PET-MAD-S 1.6 (machine-learned potential) gives Cu2NiSn (space group Pmmn) a volume per atom of 13 Å³ per atom. As measured, Cu2NiSn (Fm-3m) has a volume of 13.26 Å³/atom (diffraction).

PBE+D3(BJ) gives SbPN2Cl4 (space group Cm) an effective mass of electrons of 1.31 m_0.

PBE predicts that NbWTi2O8 (space group P2/m) ((010) biaxial strain, ε_∥ = +2%, ε_⊥ = 0) has a N(E) within ~0.4 eV of E_F of 0.528 states/eV per atom, an E(ε) − E(0) of 13.71 meV/atom and an average in-plane stress (tensile positive) of 9.133 GPa.

LDA predicts that FeSi (space group P6_3/mmc) (initially NiAs-type) (remark: doubtful) has a magnetization M of 0.0 μB per atom. In the lab, FeSi (phase not stated) shows a saturation moment per atom of 0.1 μB (5 K, disordered alloy, per Fe atom, magnetisation measurements).

PBE predicts that HfZrCl8 (space group P2) has a theoretical min. direct gap of 3.585 eV.

r²SCAN predicts that Zr2Ti3N5 (space group C2/m) (uniaxial strain ∥ [001]: +3%) has a volume per atom of 11 Å³ per atom.

LDA gives HfTi2NiSi4 (space group Pm) (ε_biax = -0.75% in the (100) plane) a N(E) within ~0.2 eV of E_F of 0.585 states/eV per atom.

PBE gives Sc2InAl3N6 (space group Amm2) (ε_biax = +2% in the (001) plane) a strain perpendicular to the (001) plane of -1.594 %.

PBE gives FeCo2Ni (space group P3m1) an E_form of 0.0 eV atom⁻¹.

PET-MAD-S 1.6 (machine-learned potential) predicts that NaS (space group Pm-3m) has a relative energy vs. the P63/mmc polymorph of 428.8 meV/atom.

PBEsol gives CdHgO2 (space group P4/mmm) (uniaxial strain ∥ [100]: +0.75%) a volume per atom of 14 Å³ per atom. In the lab, unstrained CdHgO2 (C2/m) shows a volume of 15.04 Å³/atom (diffraction).

PBE predicts that NbTaAl6 (space group C2/m) (ε_biax = -1% in the (001) plane) has a N(E) within ~0.2 eV of E_F of 0.139 states/eV per atom, an E(ε) − E(0) of 2.926 meV/atom and an average in-plane stress (tensile positive) of -2.889 GPa.

PBEsol gives CdZn4S3Se2 (space group R3m) a volume per atom of 22 Å³ per atom.

PBEsol gives SnSi2Ge3 (space group I-4m2) (+1% biaxial strain in the (001) plane) (remark: without LO-TO splitting) an ω_max(Γ) of 377 cm⁻¹.

PBE predicts that Ti2Pt2SiGe (space group P-4m2) (ε_biax = +0.8% in the (001) plane) has a lattice parameter along the a axis of 4.233 Å, a cell length c of 11.78 Å, a mass density of 9.226 g cm⁻³, a mean nearest-neighbor separation of 2.568 Å, a minimum first-shell distance around Pt of 2.547 Å and a maximum first-shell Pt–neighbour separation r_max of 2.609 Å.

PBEsol predicts that a sheet of InGaSe2 (+2.4% biaxial strain in its plane) has a lowest Γ-point phonon frequency excluding acoustic modes (imaginary reported as negative) of 45.84 cm⁻¹.

PBE+D3 gives LiH2OCl (space group Cmcm) a theoretical bandgap of 5.4 eV.

r²SCAN predicts that Sb2O5 (space group P2_1/c) (ε_biax = -0.8% in the (100) plane) has a lattice parameter along the a axis of 9.849 Å, a b of 4.809 Å, a cell length c of 7.150 Å, a mass density of 6.769 g cm⁻³, a mean nearest-neighbor separation of 1.934 Å and a minimum first-shell distance around O of 1.879 Å. Experimentally, unstrained Sb2O5 (C2/c) has a density of 6.7 g/cm³.

optB88-vdW gives InNbS4 (space group P-6m2) a volume per atom of 21 Å³ per atom.

LDA gives RbMgScN2 (space group P-4m2) an E_form of -1.1 eV atom⁻¹.

PET-OMat-S (machine-learned potential) gives In4SbBi3 (space group Pmma) (+2.25% [100]/[001] shear strain) an E(ε) − E(0) of 0.942 meV/atom and a τ of 0.419 GPa.

LDA predicts that TiSiC2 (space group P3m1) has a hole effective mass (harmonic mean over directions) of 1.380 m_0.

PBE0@PBE predicts that Zn3SiO5 (space group P4/nmm) ((001) biaxial strain, ε_∥ = +1%, ε_⊥ = 0) has a theoretical min. direct gap of 4.071 eV.

LDA gives corundum-type Ti2O3 (space group R-3c) (ε_biax = +0.5% in the (10-10) plane) an E(ε) − E(0) of 0.589 meV/atom and an average in-plane stress (tensile positive) of 1.777 GPa.

PBEsol predicts that KCdSb (space group P4/nmm) ((001) biaxial strain, ε_∥ = +3%, ε_⊥ = 0) has a lowest Γ-point phonon frequency excluding acoustic modes (imaginary reported as negative) of 40.57 cm⁻¹.

PBE predicts that AgTlSe2 (space group P3m1) (remark: without LO-TO splitting) has an ω_max(Γ) of 159 cm⁻¹.

r²SCAN gives Pb2Se2VO8Cl (space group P2_1) (+2.25% [010]/[100] shear strain) a mean nearest-neighbor separation of 1.905 Å, a minimum first-shell distance around O of 1.636 Å and a maximum first-shell O–neighbour separation r_max of 1.978 Å.

WC gives HfNb2N3 (space group P4/mmm) a N(E) within ~0.4 eV of E_F of 0.449 states/eV per atom.

PBE gives a sheet of BiSbSTe2 (remark: doubtful) an E_vac − E_CBM of 4.2 eV.

PBEsol predicts that SnGeO4 (space group Cmmm) (under an applied pressure of 7.5 GPa) has a maximum first-shell Ge–neighbour separation r_max of 1.929 Å and a relative volume change of -3.183 %.

PBE predicts that CuZrWO6 (space group P4_2nm) has a magnetization M of 0.1 μB per atom.

rigid-ion Morse (force field) predicts that Ba2SrTi3O9 (space group P3m1) (remark: doubtful) has a lowest Γ-point phonon frequency excluding acoustic modes (imaginary reported as negative) of 119.7 cm⁻¹.